Simulation summary

With LDA, we obtain for a neutral Al vacancy (2-fold site) in CoAl3 in P42/mnm (32-atom cell) a density of states N(E) averaged over approximately E_F ± 0.4 eV of 0.342 states/eV per atom. With PBEsol+U, we obtain for the (0001) 1T-Li2NiO2 surface (4.9 Å film) a maximum local spin moment of 1.686 μB. Calculations on the (100) facet of strontium scandium antimonide SrScSb in #129 (11.3 Å film) with WC yield a work function Φ of 2.36 eV. Calculations on the (110) Bi3Se2Te2 surface in #12 (8.3 Å film) with PET-OMAD-S (machine-learned potential) yield a surface energy of 0.31 J m-2. Calculations on the (110) surface of Ta2NbRu in Fm-3m (9.0 Å film) with HSE06 yield a work function Φ of 4.59 eV. Calculations on the point defect V_As^{0} in potassium calcium arsenide KCaAs in #129 (24-atom cell, from the pure elements) with AM05 (remark: doubtful: it includes the strain energy of another functional's geometry) yield a ΔE_f of 3.96 eV. With PBEsol, we obtain for the (100) facet of cerium palladium silicide CePd2Si2 in #139 (6.2 Å film) a calculated VBM–CBM gap of 0.00 eV. Experiment gives bulk CePd2Si2 (I4/mmm) a band gap of 0 eV (a metal, no gap). With LDA, we obtain for the (110) surface of Hf2VC3 in I4/mmm (9.0 Å film) a density of states N(E) averaged over approximately E_F ± 0.2 eV of 0.305 states/eV per atom. With LDA, we obtain for Fe substituting for Ir (4-fold site) in Ca2Ir3PtSi4 in C222 (1 in 9) a density of states N(E) averaged over approximately E_F ± 0.4 eV of 0.497 states/eV per atom. Calculations on the (110) surface of CoPt2Cu in P4/mmm (5.7 Å film) with HLE17 yield a density of states N(E) averaged over approximately E_F ± 0.2 eV of 0.487 states/eV per atom, a spin polarisation of the electronic states near the Fermi level of -55.39 % and a maximum local spin moment of 2.193 μB. With PBEsol, we obtain for the point defect V_S^{0} (next to 1 S) in barium platinum sulfide BaPtS6 in #2 (24-atom cell, from the pure elements) a ΔE_f of 0.19 eV. Calculations on the La-Zn-Cd-Ga compound La2Zn2CdGa2 in #12 with SevenNet-0 (machine-learned potential) yield a cell volume per atom of 22.8 Å^3/atom. With PBEsol, we obtain for the (100) surface of BaNiSi in P4/nmm (10.0 Å film) a density of states N(E) averaged over approximately E_F ± 0.2 eV of 0.791 states/eV per atom. Calculations on the (110) facet of Hf-Ti-Mo-Ni compound HfTiMoNi in #99 (11.2 Å film) with HISS+SOC yield a calculated VBM–CBM gap of 0.00 eV. With PBEsol, we obtain for the point defect B_C in manganese tin carbide Mn3SnC in #221 (1 in 7) a density of states N(E) averaged over approximately E_F ± 0.4 eV of 0.828 states/eV per atom, a spin polarisation of the electronic states near the Fermi level of -30.67 %, a total spin moment m_s of the cell of 22.35 μB and a maximum local spin moment of 1.059 μB. With r2SCAN, we obtain for the (010) C2Hf4N3Nb surface in #8 (4.5 Å film) a surface energy of 1.79 J m-2. Calculations on the point defect Si_i^{0} in yttrium nickel indium silicide Y3NiIn3Si2 in #157 (27-atom cell, from the pure elements) with PBEsol yield a ΔE_f of 2.49 eV. Calculations on the (001) facet of Ni-In-Sn compound Ni8InSn2 in #71 (10.9 Å film) with r2SCAN yield a surface energy of 1.96 J m-2. With GAM, we obtain for the (11-20) facet of Sc-Ir-Co-Ni compound Sc4IrCoNi2 in #166 (6.6 Å film) a work function Φ of 3.63 eV. Calculations on the (100) MoSi2-type AlAu2 surface (11.7 Å film) with HSE06 yield a density of states N(E) averaged over approximately E_F ± 0.2 eV of 0.209 states/eV per atom. Calculations on the (100) facet of Ta-Mo compound Ta4Mo3 in #12 (10.1 Å film) with HSE06 yield a calculated VBM–CBM gap of 0.00 eV. Calculations on the point defect Ti_Ta (site 3 of 3) in tantalum tungsten oxide Ta3WO6 in #146 (1 in 12) with PBEsol (remark: doubtful: the cells may differ in a second way, such as a distortion that only some of them made, so their differences needn't come from the stated change) yield a density of states N(E) averaged over approximately E_F ± 0.4 eV of 0.521 states/eV per atom. Calculations on a neutral C vacancy (4-fold site) in GeSi4C4Sn in Cm (30-atom cell) with PBEsol (remark: doubtful: the cell isn't fully relaxed) yield a density of states N(E) averaged over approximately E_F ± 0.4 eV of 0.165 states/eV per atom. Calculations on the Nd-Cu-Al compound NdCuAl3 in #107 with r2SCAN yield a calculated VBM–CBM gap of 0.00 eV. With MACE-MPA-0 (machine-learned potential), we obtain for the (100) facet of Pd-Ni compound Pd5Ni7 in #12 (5.8 Å film) a surface energy of 1.74 J m-2. With PBEsol, we obtain for a (110)-oriented film of V-W-Ru compound V4WRu (about 8 Å thick) a density of states N(E) averaged over approximately E_F ± 0.2 eV of 1.019 states/eV per atom. Calculations on the (101) facet of Ba-Mg compound Ba8Mg in #139 (9.0 Å film) with r2SCAN yield a density of states N(E) averaged over approximately E_F ± 0.2 eV of 1.633 states/eV per atom. With MACE-MPA-0 (machine-learned potential), we obtain for the Fe-Co-Pt-Ni compound Fe4Co3PtNi2 in #38 a lowest Γ-point phonon frequency excluding acoustic modes (imaginary reported as negative) of 96.93 1/cm. With HSE06, we obtain for the sodium palladium hydride Na2PdH4 in #139 a calculated VBM–CBM gap of 3.47 eV. With LDA, we obtain for the point defect S_Se (site 2 of 2) in calcium magnesium selenide Ca2MgSe3 in #71 (1 in 15) a calculated widest DOS gap near the Fermi level E_F of 2.128 eV and a calculated energy of the lowest unoccupied state relative to the highest occupied state of 2.128 eV. With r2SCAN, we obtain for the gold copper aluminum telluride Au2CuAlTe4 in #121 a density of states N(E) averaged over approximately E_F ± 0.4 eV of 0.493 states/eV per atom. Calculations on the point defect Be_Mg (site 3 of 3) in magnesium phosphide Mg5P8 in #12 (1 in 20) with LDA (remark: doubtful: it includes the strain energy of another functional's geometry) yield an energy of substitution of 1.85 eV.